DFT results

PbB2O3F2 (P31m) | DFT (r2SCAN) | volume per atom 10.5 Å³/atom
Mg5TaO3N3 (P31m) | r2SCAN+rVV10 | ρ 4.33 g/cm3 | energy relative to the most stable decomposition products 147 meV per atom | E_coh 5.42 eV atom⁻¹
Sc2ZrN3 (P4/nmm) | DFT (r2SCAN) | ρ_ph(300 K) along the most conductive axis 17.76 μΩ-cm | ratio of the resistivity along the least conductive direction to that along the most conductive 1.57 | Ziman resistivity ρ_e-ph at T = 77 K (r²SCAN) 1.32 μΩ-cm | r2SCAN phonon-limited TCR at 300 K 0.463 % per K | Drude relaxation time at 300 K (r2SCAN) 10.2 fs | r2SCAN plasma frequency 4.87 eV
AgLuS2 (R-3m) | r2SCAN+rVV10 | net magnetic moment μ 0.00 μB per atom
AgAsS (Pnma) | hybrid DFT (HSE06) | calculated electronic band gap 0.60 eV
NiBeSi (F-43m) | DFT-PBEsol | resistivity of a square wire of width 8 nm at 300 K 21.6 μΩ-cm
RbIO4 (I41/a) | DFT (r2SCAN) | volume per atom 19.1 Å³/atom; vs measured: volume = 19.04 Å³/atom (diffraction)
RbSc(SO4)2 (C2/m) | hybrid DFT (HSE06) | calculated E_g (direct) 6.55 eV
ThAgSbO (P4/nmm) | r2SCAN with spin-orbit coupling | E_inv (r2SCAN, negative for inverted bands) 0.15 eV
PdAs6P (Pm-3m) | DFT (LDA) | ρ 6.88 g/cm3 | N(E_F) 0.46 per eV per atom
Rb3Au7 (Cmmm), wavelength: 633, thickness: 10 | DFT-PBEsol | minimum plasma energy over polarizations 2.59 eV | E_p,mid/E_p,max of the three principal plasma energies 0.63 | transparency bandwidth above the lowest plasmon energy 0.00 eV | reflectance R at λ = 633 nm 37 % | localised surface plasmon Q factor (−ε_1/ε_2) for 633 nm light 0.00 | lightness index L* 70
KZn(SO4)Cl (P4/n) | DFT-PBEsol | ΔH_f -1.65 eV atom⁻¹
LiAlSi (P4/nmm) | DFT-PBEsol | ω_log 19.0 meV | intrinsic London penetration depth 99 nm | clean-limit coherence length 2489 nm | twice the first moment of the Eliashberg function α²F(ω) 234 meV²
BaHAt (P-6m2) | HSE06 with spin-orbit coupling | CB-edge spin splitting Δ_c from HSE06 0.000 meV | E_g (HSE06+SOC) 3.29 eV | HSE06 spin-splitting energy ΔE at the VBM 0.000 meV | HSE06 conduction-band-edge Rashba constant 0.00 eV Å | HSE06 Rashba coefficient α_R at the VBM 0.00 eV Å | HSE06+SOC band gap indirectness (E_dir − E_g) 0.19 eV
CuAlTeSe (Pmm2) | hybrid DFT (HSE06) | volume per atom 24.6 Å³/atom
ScCuSi (P63mc) | DFT (r2SCAN) | ρ 4.83 g/cm3 | energy relative to the most stable decomposition products -47 meV per atom | E_coh 4.89 eV atom⁻¹ | N(E_F) 0.12 per eV per atom; vs measured: ScCuSi (TiNiSi type, Pnma): density = 4.81 g/cm³ (X-ray density, X-ray diffraction)
Tc4RuB2 (C2/c) | DFT (r2SCAN) | Fermi speed 2.37 10⁵ m/s
TlCa2SbTe4 (Cmmm) | mBJ | calculated difference between the lowest direct gap and the fundamental band gap in mBJ 0.02 eV
MgPt5Se (P4/mmm) | DFT (r2SCAN) | ΔH_f -0.37 eV atom⁻¹
VNi2Ir (Pmmn) | DFT (r2SCAN) | calculated electronic band gap 0.00 eV
SrInPO4 (Pnma) | hybrid DFT (HSE06) | calculated electronic band gap 3.95 eV
Cs6WO6 (R-3) | DFT (r2SCAN) | volume per atom 23.4 Å³/atom
rubidium aluminate (I-42d) | r2SCAN+rVV10 | volume per atom 15.3 Å³/atom; vs measured: RbAlO2 (Fd-3m): volume = 15.47 Å³/atom (diffraction)
Th2SnON (I-4m2) | DFT (LDA) | volume per atom 20.7 Å³/atom
AcTh2BiSb2 (P-3m1), wavelength: 633, thickness: 10 | DFT (r2SCAN) | minimum plasma energy over polarizations 3.90 eV | transparency bandwidth above the lowest plasmon energy 0.00 eV | reflectance R at λ = 633 nm 31 % | localised surface plasmon Q factor (−ε_1/ε_2) for 633 nm light 0.00 | lightness index L* 65 | a* -1
SnC2SbH7 (R3m) | HSE06 with spin-orbit coupling | overall uniaxial spin fraction at the conduction band minimum in HSE06 50 % | HSE06+SOC band gap indirectness (E_dir − E_g) 0.00 eV | valence-band-edge valley splitting calculated with HSE06 0.000 meV
Th3CoAl3Si2 (P-62m) | DFT (r2SCAN) | ΔH_f -0.57 eV atom⁻¹
strontium azide (I4/mmm) | DFT (r2SCAN) (remark: without LO-TO splitting) | highest Γ-point phonon frequency 2200 cm^-1
YMnH8 (I-4m2) | DFT (r2SCAN) | ΔH_f -0.20 eV atom⁻¹
BaCrO3 (P4/mmm) | hybrid DFT (HSE06) | calculated electronic band gap 1.81 eV
Ga2Sb2Te5 (P-3m1) | hybrid DFT (HSE06) | calculated E_g (direct) 0.58 eV
kawazulite (Bi2Te2Se) | rev-vdW-DF2 | ΔH_f -0.29 eV atom⁻¹; vs measured: formation enthalpy = -112 kJ/mol